Simulation summary

## orthorhombic Ga$_{2}$AlAs$_{3}$(010) surface [Imm2, orthorhombic], 18.3 Å film
optB88-vdW results
E$_{vac}$ − E$_{VBM}$: 5.19 eV

## monoclinic Sb$_{4}$Se$_{3}$Te$_{3}$ [C2/m, monoclinic], 2D slab, 2 layers
LDA results
E$_{vac}$ − E$_{VBM}$: 4.93 eV

## 2H-GaCuO$_{2}$(10-10) surface [P6$_{3}$/mmc, hexagonal], 5.2 Å film
PBE results
E$_{vac}$ − E$_{VBM}$: 5.07 eV

## InGaSe2 [R3m], sheet, 3 layers
r2SCAN results
remark: doubtful
E$_{vac}$ − E$_{VBM}$: 5.96 eV

## alpha-GeSe [Pnma], sheet, 3 layers
RPBE results
E$_{vac}$ − E$_{VBM}$: 4.37 eV
measured: GeSe (orthorhombic layered, Pnma): ionisation energy 5.48 eV (XPS)

## rhombohedral KYS$_{2}$(11-20) surface [R-3m, rhombohedral], 8.1 Å film
PBE results
E$_{vac}$ − E$_{VBM}$: 4.71 eV

## monoclinic Sb$_{4}$SeTe$_{5}$ [C2/m, monoclinic], 2D slab, 1 layer
r2SCAN results
E$_{vac}$ − E$_{VBM}$: 5.01 eV

## trigonal ScInAl$_{2}$O$_{6}$(10-10) surface [P-3m1, trigonal], 5.6 Å film
PBEsol results
E$_{vac}$ − E$_{VBM}$: 6.42 eV

## trigonal PbZrBr$_{6}$ [P312, trigonal], 2D slab, 3 layers
rev-vdW-DF2 results
E$_{vac}$ − E$_{VBM}$: 7.05 eV

## rhombohedral In$_{2}$PSb(11-20) surface [R3m, rhombohedral], 6.6 Å film
PBEsol results
E$_{vac}$ − E$_{VBM}$: 4.87 eV

## rock-salt CsBr(001) surface [Fm-3m, cubic], 3.6 Å film
LDA results
E$_{vac}$ − E$_{VBM}$: 5.51 eV
measured: CsBr (Pm-3m): ionisation energy 7.29 eV (photoelectric threshold)

## Mo2SSe3 [Pmn21], sheet, 1 layer
PBE+D3(BJ) results
remark: doubtful
E$_{vac}$ − E$_{VBM}$: 5.57 eV

## orthorhombic Sb$_{2}$Se$_{3}$ [Pnma, orthorhombic], 2D slab, 1 layer
PBEsol+D3(BJ) results
E$_{vac}$ − E$_{VBM}$: 5.21 eV
measured: Sb2Se3 (orthorhombic, Pbnm setting, Pnma): ionisation energy 5.13 eV ((100) face, XPS valence band edge and secondary electron cut-off)

## trigonal BaNa$_{2}$S$_{2}$(11-20) surface [P-3m1, trigonal], 9.1 Å film
HSE06@PBE results
E$_{vac}$ − E$_{VBM}$: 5.07 eV

## zinc-blende AlAs [F-43m], (110) surface, 6.1 Å film
HSE06 results
E$_{vac}$ − E$_{VBM}$: 5.79 eV
measured: AlAs (F-43m): ionisation energy 6 eV

## trigonal GaAlN$_{2}$(11-20) surface [P3m1, trigonal], 4.7 Å film
revPBE results
E$_{vac}$ − E$_{VBM}$: 5.26 eV